1. trigonal CdGeN2 (P3m1, No. 156): WC density of states within about 0.2 eV of the Fermi energy 0.141 states/eV per atom
2. tetragonal Sr2SnNbO6 (P4/mmm, No. 123): optB88-vdW density of states within about 0.2 eV of the Fermi energy 0.307 states/eV per atom
3. face-centered cubic Ti: LAK density of states within about 0.2 eV of the Fermi energy 1.479 states/eV per atom, Fermi-surface average of vF 3.310 10⁵ m/s, ħω_p (directional average) 5.051 eV, orientationally averaged ρλ figure of merit 7.067 10⁻¹⁶ Ω m²; vs lab value: Ti (P63/mmc): plasma energy = 2.52 eV (Drude fit by eye to infrared optical constants)
4. tetragonal CuI2 (P42/nmc, No. 137): DFT (LDA) density of states within about 0.2 eV of the Fermi energy 1.002 states/eV per atom, arithmetic mean of the Voigt and Reuss shear moduli 7.09 GPa, aggregate Young's modulus Y (VRH) 19.29 GPa, elastic constant C11 39.50 GPa, elastic constant C12 18.79 GPa, elastic constant C13 18.54 GPa